Task: estimate the LDA result for TaSbO5 in Amm2.
Answer: hole mass (harmonic mean over directions) 1.992 m_e

Q: What does PBEsol give for cubic platinum dibismuthide?
A: The density of states within about 0.4 eV of the Fermi level is 0.377 states/eV per atom.

In experiments on unstrained Sn4Ni3 (C2/m), the volume is 17.86 Å³/atom (diffraction).
Q: What does PBEsol give for Sn4Ni3 in C2/m (+0.5% biaxial strain in the (001) plane)?
A: The volume is 17.6 Å³/atom.

Task: estimate the GW (G0W0 from PBE) result for SiGe7 in P-43m (-1% biaxial strain in the (110) plane).
Answer: calculated smallest direct gap 0.777 eV

Q: What does PET-OMAD-S (machine-learned potential) give for NbTa2HfC4 in P2/m (+4.5% shear strain between [010] and [001]) (remark: doubtful: a label or description may not fit the structure that was computed)?
A: The energy relative to the unstrained cell is 11.53 meV/atom and the shear stress is 7.456 GPa.

Q: What does PBE give for GaSrGeH in P3m1?
A: The lattice constant a is 4.262 Å, the lattice constant c is 5.029 Å and the density is 4.848 g/cm³.

Q: What does LDA give for Co9NbTa2 in P-3m1 (at 2.5 GPa)?
A: The calculated band gap is 0.00 eV.

Task: estimate the LDA result for dhcp aluminium (started as P63/mmc) (remark: doubtful).
Answer: mean Fermi velocity 13.04 10⁵ m/s